Simulation summary

1. Fe2O(PO4) (space group C2/c): hybrid DFT (HSE06) V/N 11.2 Å^3/atom; vs expt.: volume = 11.10 Å³/atom (diffraction)
2. Ge8 In1 Rb7 Te12 (space group #146): r2SCAN+rVV10 V/N 36.5 Å^3/atom
3. Cu3BO6 (space group Pnma): DFT (r2SCAN) V/N 8.9 Å^3/atom
4. HfTi2O6 (space group C2/m): DFT (r2SCAN) V/N 11.4 Å^3/atom
5. As6 Co2 Fe4 Li5 (space group #25): DFT (r2SCAN) V/N 17.1 Å^3/atom
6. B1 Bi1 Ni1 (space group #62): r2SCAN+rVV10 V/N 16.4 Å^3/atom
7. AlBO3 (space group C2/m): DFT (r2SCAN) V/N 7.5 Å^3/atom; vs expt.: AlBO3 (R-3c): volume = 7.91 Å³/atom (diffraction)
8. Fe1 Mn3 Ta2 (space group #194): DFT (r2SCAN) V/N 13.6 Å^3/atom